formula  space group  case  method  remark  result  measured
rhombohedral GaBAs2  R3m, rhombohedral  ε_biax = +1% in the (10-10) plane  DFT-PBEsol  -  energy relative to the unstrained cell 2.274 meV/atom; mean in-plane stress, positive in tension 2.088 GPa  -
ScGe2SbTe5  P3m1  +1.5% biaxial strain in the (0001) plane, other dimensions held  DFT-PBE  -  hole mass (harmonic mean over directions) 0.170 m_e  -
Fe2Co3Ni3  Pmmm  +1.2% uniaxial strain along [100]  DFT-PBE  -  density of states within about 0.2 eV of the Fermi level 0.847 states/eV per atom; spin polarisation near the Fermi level -63.69 %; largest spin moment on one atom 2.708 μB; energy relative to the unstrained cell 0.599 meV/atom; uniaxial stress, positive in tension 1.674 GPa  -
rhombohedral GeBi2Te4  R-3m, rhombohedral  at 1.5 GPa  GFN1-xTB (tight binding)  -  volume 27.6 Å³/atom  GeBi2Te4 (R-3m) at ambient pressure: volume 29.61 Å³/atom (diffraction)
tetragonal PbCdCu2Se4  P4mm, tetragonal  -  rev-vdW-DF2  -  volume 24.1 Å³/atom  -
tetragonal InCa2LiO4  P4/mmm, tetragonal  -  DFT-PBE  -  density of states within about 0.2 eV of the Fermi level 0.116 states/eV per atom  -
monoclinic SnSi5C6  C2, monoclinic  at 5 GPa  GLLB-SC  -  electron effective mass 0.31 m_e  -
cubic SnAg3  Pm-3m, cubic  lattice fixed to that of Pt3Sn  MS2  -  density of states within about 0.2 eV of the Fermi level 0.264 states/eV per atom; mean Fermi velocity 12.32 10⁵ m/s  -
trigonal Ni7Ge2Si2  P3m1, trigonal  -  DFT-PBEsol  -  formation energy -0.41 eV/atom  -
monoclinic SnGeSiN4  Pm, monoclinic  ε_biax = -1.5% in the (100) plane  DFT-PBE  -  energy relative to the unstrained cell 4.478 meV/atom; mean in-plane stress, positive in tension -3.567 GPa  -
GeSiO4  Cmmm  -2% uniaxial strain along [100]  DFT-PBE  -  lattice constant a 6.004 Å; lattice constant b 6.187 Å; lattice constant c 2.822 Å; density 5.219 g/cm³; mean distance to the nearest neighbour 1.807 Å; shortest distance from O to its first shell of neighbours 1.780 Å  -
monoclinic Mo3W2Al  Pm, monoclinic  ε_biax = -1% in the (100) plane  DFT (r2SCAN)  -  longest distance from Mo to its first shell of neighbours 3.236 Å; strain normal to the (100) plane 0.833 %  -
trigonal ordered AlP0.5As0.5  P3m1, trigonal  -  DFT-PBE  -  density 2.995 g/cm³; mean distance to the nearest neighbour 2.412 Å; lattice constant a 3.964 Å; lattice constant c 6.513 Å; mean distance from the Al site to its 4 nearest neighbours 2.433 Å  -
trigonal Mo2Ta  P-3m1, trigonal  -  MACE-MPA-0 (machine-learned potential)  -  volume 16.4 Å³/atom  -
BaBiO3  Pm-3m  -  DFT (LDA)  -  density of states within about 0.2 eV of the Fermi level 0.162 states/eV per atom  -
Al4AsN3  Cm  -  optB88-vdW  -  formation energy -1.13 eV/atom  -
trigonal ordered GaSe0.625S0.375  P3m1, trigonal  (0001) biaxial strain, ε∥ = -4.5%, ε⊥ = 0  PBE+D3(BJ)  doubtful  energy relative to the unstrained cell 41.11 meV/atom  -
hexagonal HfN (hafnium nitride)  P6_3/mmc, hexagonal  -  PET-OMAD-S (machine-learned potential)  -  bulk modulus 248 GPa  HfN (rock salt, Fm-3m): bulk modulus 306 GPa
rhombohedral AlGa2LuS6  R3, rhombohedral  (0001) biaxial strain, ε∥ = +4.5%, ε⊥ = 0  HSE06@PBE  -  calculated band gap 1.52 eV  -
tetragonal K2PdCl4 (potassium tetrachloropalladate)  P4/mmm, tetragonal  -  DFT-PBEsol  -  calculated smallest direct gap 1.541 eV  optical gap 1.83 eV (single crystal, 8 K, optical absorption)
titanium dioxide-II  -  -  DFT-PBE  doubtful  electron effective mass 2.01 m_e  TiO2 (anatase, I41/amd): electron mass 1 m_e (single crystal)
trigonal ordered W0.25Mo0.75N  P-3m1, trigonal  ε_biax = +1.5% in the (0001) plane  DFT-PBE  -  strain normal to the (0001) plane -0.842 %  -
CuCr2S4  Fd-3m  at 1.5 GPa  HSEsol  -  largest spin moment on one atom 3.065 μB  -
orthorhombic AlB3N4  Imm2, orthorhombic  -  PET-MAD-S 1.6+D3(BJ) (machine-learned potential)  -  lowest optical phonon at the zone centre (negative if imaginary) -205.7 cm⁻¹  -